First-principles data

According to r2SCAN + spin-orbit coupling, K2CdPt2O6 (potassium cadmium platinum oxide) in C2/m has a valence-band spin splitting Δ_v of 0.00 meV, a k-linear spin-splitting coefficient of the valence band of 0.00 eV Å, a conduction band spin-splitting energy of 0.00 meV and a CB spin-splitting coefficient α of 0.00 eV Å.
At the r2SCAN + spin-orbit coupling level, FeSi4P4 in P1 shows a r2SCAN-calculated gap including spin-orbit effects of 1.27 eV. Experimentally, it has a band gap of 1.18 eV (powder, diffuse reflectance).
At the DFT (r2SCAN) level, cubic perovskite rubidium cadmium trifluoride shows a shear modulus of 26.4 GPa, a Young's modulus of 69.9 GPa, a Poisson's ratio (μ) of 0.32, a D_calc of 4.92 g/cm^3, a bulk modulus B of 65.8 GPa and a Ranganathan–Ostoja-Starzewski anisotropy index of 0.99. When it is measured, the shear modulus is 25.7 GPa (perovskite (cubic), 298 K, Hill average from single-crystal constants, ultrasonic pulse), the Poisson's ratio is 0.316 (perovskite (cubic), 298 K, Hill average from single-crystal constants, ultrasonic pulse), the density is 4.971 g/cm³ (perovskite (cubic), 298 K, X-ray) and the bulk modulus is 61.4 GPa (adiabatic).
At the DFT (r2SCAN) level, NbNi12Zn3 intermetallic in P4/mmm shows a magnetic moment per atom of 0.23 μB/atom.
At the DFT (r2SCAN) level, AgAu2Zn3 intermetallic in Cmmm shows a density of states at the Fermi level with spin-orbit coupling of 0.22 per eV per atom.
At the DFT (r2SCAN) level, Ca2GaAlO5 (calcium gallium aluminum oxide) in Cmc2_1 shows a mean Bader atomic volume of calcium of 11.2 Å^3, a mean Bader atomic volume of gallium of 7.5 Å^3, a mean Bader atomic volume of aluminum of 3.4 Å^3 and a mean Bader atomic volume of oxygen of 13.5 Å^3.
According to DFT (r2SCAN), Y2ScHfAs4 in P2/m has a Hf–As nearest-neighbor distance of 2.74 Å, a Sc–As nearest-neighbor distance of 2.75 Å and an Y–As nearest-neighbor distance of 2.87 Å.
According to r2SCAN+rVV10, Rb2KEuCl6 in R-3m has a density of states effective mass for electrons of 5.1 m_e, an effective DOS N_c (T = 300 K) of 2.9e+20 per cm³, an energy distance to the next-lowest conduction band with the same spin orientation of 4.61 eV, a spin splitting between the conduction band edges of 3.96 eV, a valence-band hole effective mass of 4.1 m_e and a density of states effective mass of holes of 4.1 m_e.